Calculated properties

Calculations on Nb2Cd3Sb2P2 (space group Cmm2) with r2SCAN yield a volume of 25.1 Å³/atom.

With r2SCAN, we obtain for In2ScAlO6 (space group R3) a volume of 11.2 Å³/atom.

Calculations on WMoS4 (space group Cm) with MACE-MPA-0+D3(BJ) (machine-learned potential) yield a volume of 17.6 Å³/atom.

With PBEsol, we obtain for orthorhombic ZnSb a volume of 23.8 Å³/atom. Experimentally, it has a volume of 24.41 Å³/atom (diffraction).

Calculations on Zn6SeS2Te3 (space group P31m) with Stillinger-Weber (force field) yield a volume of 24.7 Å³/atom.

Calculations on Mg3SSeTe (space group P3m1) with PBE yield a volume of 27.9 Å³/atom.

Calculations on Mg3SeTe2 (space group P6_3mc) with MACE-MPA-0 (machine-learned potential) yield a volume of 32.0 Å³/atom.

With PBEsol, we obtain for cubic Cs2ZrI6 a volume of 42.7 Å³/atom.

With PBE, we obtain for orthorhombic BaF2 a volume of 18.6 Å³/atom. Experimentally, BaF2 (Fm-3m) has a volume of 19.86 Å³/atom (diffraction).

With LDA, we obtain for Na2H6SeSO10 (space group P1) a volume of 10.3 Å³/atom.

Calculations on PtSn4 (space group Ccce) with r2SCAN yield a volume of 24.0 Å³/atom. Measurements on it find a volume of 23.39 Å³/atom (diffraction).

With MACE-MPA-0 (machine-learned potential), we obtain for NaCu4SO3 (space group P3m1) a volume of 12.7 Å³/atom.

With MACE-MPA-0+D3(BJ) (machine-learned potential), we obtain for NaLiNb2O6 (space group R3) a volume of 11.6 Å³/atom.

Calculations on Mg2CaCl6 (space group C2/m) with PBE+D3(BJ) yield a volume of 23.8 Å³/atom.

With PBE, we obtain for β-NaFeO2-type MgSiN2 a volume of 10.9 Å³/atom.

With PET-OMAD-S (machine-learned potential), we obtain for Nb2CN (space group P4/mmm) a volume of 10.7 Å³/atom.